Compound, Symmetry, Case, Functional, Theoretical minimum vertical band gap [eV], experiment
brookite (TiO2), -, -, PBE0, 4.625, "band gap = 3.2 eV (brookite, approximate)"
ZrSnO4, Cmmm, -, HSE06@PBE, 4.041, -
NaAgCl2, R-3m, -, DFT (PBE), 2.573, -
Sc2In2GaN5, R3m, -, DFT (PBEsol), 1.422, -
CsYHf2O6, P4/mmm, -, MS2, 3.490, -
Ag2SnF6, P-31m, -, HSE06 hybrid DFT, 3.429, -
CdTe, -, "+1% biaxial strain parallel to (110), zero out-of-plane strain", B3LYP, 1.784, unstrained CdTe (F-43m): band gap = 1.44 eV (298 K)
PbTiO3, R3m, -, WC, 2.458, -
GaP, -, -, HSE06 hybrid DFT, 2.336, smallest direct gap = 2.76 eV (300 K)
CsSnBrI2 perovskite, P4/mmm, -, HSE06@PBE, 0.604, "CsSnBrI2 (alloy, Pm-3m): band gap = 1.37 eV (film, optical absorption onset)"
Ge5Se2Te3, R-3m, at 0.5 GPa, DFT-LDA, 0.246, -
HfZrC2O8, I-4m2, -, HSE06@PBE, 6.928, -